DFT results

compound  space group  case  method  volume [A^3/atom]  experiment
Ba₂LaNbO₆  Fm-3m  -  MACE-MPA-0 (machine-learned potential)  16.9  Ba2LaNbO6 (C2/m): volume 16.10 Å³/atom (diffraction)
ordered ZnS₀.₇₅Se₀.₂₅  P3m1  -  DFT (PBEsol)  20.0  -
ordered Hf₀.₂₅Zr₀.₇₅O₂  P-4m2  [001] axis strained uniaxially by -1%  PET-MAD-S 1.6 (machine-learned potential)  11.2  -
ordered Mo₀.₅W₀.₅O₃  P4mm  -  DFT (PBE)  14.4  -
B2 NiAl  Pm-3m  +1.5% biaxial strain in the (111) plane  rSCAN  11.9  unstrained NiAl (Pm-3m): volume 11.96 Å³/atom (diffraction)
PbZrO₃  Amm2  -  MACE-MPA-0 (machine-learned potential)  15.3  volume 14.36 Å³/atom (diffraction)
Sb₃Ga₂P₄As  R3m  -  PET-MAD-S 1.6 (machine-learned potential)  28.6  -
K₂VPbAs₂  Ibam  -  DFT (PBE)  30.4  -
CuInO2  P4mm  -  DFT-LDA  11.4  CuInO2 (R-3m): volume 13.60 Å³/atom (diffraction)
In2AlN3  P-3m1  at 8 GPa  DFT-LDA  10.6  -
CSi₃  R3m  -  DFT (r2SCAN)  14.7  -
Al₄TeSeS₂  Fmm2  -  DFT (PBEsol)  22.6  -